DFT results

- InGa2N2As [No. 8]: PET-MAD-S 1.6 (machine-learned potential) elastic Debye temperature θD 400.1 K
- ScCu [No. 221], at the lattice parameters of ScAg: optB86b-vdW density of states within about 0.2 eV of the Fermi energy 0.797 states/eV per atom, avg. Fermi velocity vF 4.304 10⁵ m/s
- Ni3Te2 [No. 11], biaxial ε∥ = +0.5%, (001) plane: PET-MAD-S 1.6 (machine-learned potential) strain energy 0.377 meV atom⁻¹, average in-plane normal stress (+ tensile, − compressive) 0.683 GPa
- CuIn5Se8 [F-43m]: SevenNet-l3i5 (machine-learned potential) average volume per atom 26.5 Å³ per atom
- beta-dimolybdenum nitride, +2% uniaxial deformation along [001]: DFT-PBE density of states within about 0.2 eV of the Fermi energy 0.664 states/eV per atom
- α-TeVO4 [No. 14], +3% uniaxial deformation along [100]: PET-OMat-S (machine-learned potential) strain energy 2.953 meV atom⁻¹, uniaxial stress σ (positive in tension) 2.368 GPa
- hcp lanthanum metal: DFT-PBE (remark: doubtful) density of states within about 0.2 eV of the Fermi energy 2.005 states/eV per atom
- MnTaPSb [No. 156], P = 2 GPa: DFT-PBEsol density of states within about 0.2 eV of the Fermi energy 0.421 states/eV per atom, avg. Fermi velocity vF 2.989 10⁵ m/s, DOS spin polarization near EF -27.13 %, largest single-site spin moment (m_max) 1.976 μ_B
- InAlN2 [No. 122]: DFT-PBE density ρ 5.401 g/cm³, average nearest-neighbor distance 1.980 Å, length of lattice vector a 4.745 Å, lattice constant c 9.276 Å, shortest interatomic distance involving In 2.184 Å
- fcc elemental magnesium: DFT-PBEsol average volume per atom 22.7 Å³ per atom [experiment: Mg (P63/mmc): volume = 23.24 Å³/atom (diffraction)]
- Ba2TaRuO6 [No. 123]: DFT-PBEsol density of states within about 0.2 eV of the Fermi energy 0.357 states/eV per atom, DOS spin polarization near EF -14.69 %, largest single-site spin moment (m_max) 0.532 μ_B
- ScTaN2 [P63/mmc], +2.25% shear strain between [11-20] and [0001]: revTPSS density of states within about 0.2 eV of the Fermi energy 0.015 states/eV per atom
- Ba2HfZrO6 [No. 123]: DFT-PBE Voigt–Reuss–Hill shear modulus 95.28 GPa, Hill-averaged Young's modulus 236.5 GPa, second-order elastic constant C11 299.4 GPa, second-order elastic constant C12 78.91 GPa, second-order elastic constant C13 78.94 GPa
- BiSbO4 (bismuth antimonate) [No. 65]: DFT-PBE average electron effective mass 0.37 mₑ
- YAlO3 (yttrium monoaluminate) [No. 148]: HSE06@PBE theoretical energy gap 6.64 eV
- Nb2W2S7Se [No. 156], -3% uniaxial deformation along [1-100]: MS2 density of states within about 0.4 eV of the Fermi energy 0.356 states/eV per atom
- WS2 (tungsten(IV) sulfide) [No. 194]: SevenNet-l3i5+D3(BJ) (machine-learned potential) ΔHf -0.97 eV/atom [experiment: formation enthalpy = -0.8962 eV/atom (C7, 298.15 K)]
- GaPt7 [Fm-3m]: DFT-r2SCAN density of states within about 0.2 eV of the Fermi energy 1.072 states/eV per atom
- Cs2TeI6 [Fm-3m], +2% uniaxial strain along [111], other dimensions held: DFT-PBEsol theoretical smallest valence-to-conduction band gap at the same k-point 1.529 eV
- SiGe [No. 166], biaxial ε∥ = +3%, (10-10) plane: PET-OMat-S (machine-learned potential) average volume per atom 23.0 Å³ per atom
- FeGa [No. 221]: DFT (LDA) density of states within about 0.2 eV of the Fermi energy 1.136 states/eV per atom, avg. Fermi velocity vF 2.940 10⁵ m/s, DOS spin polarization near EF -67.48 %, largest single-site spin moment (m_max) 0.622 μ_B
- WSe3 (tungsten triselenide) [No. 129]: DFT-PBE ΔHf 0.21 eV/atom
- defect chalcopyrite HgAl2Se4 [I-4], +1.5% biaxial strain in the (110) plane: WC theoretical energy gap 1.32 eV
- WMo3N4 [No. 10]: DFT-PBE ΔHf -0.34 eV/atom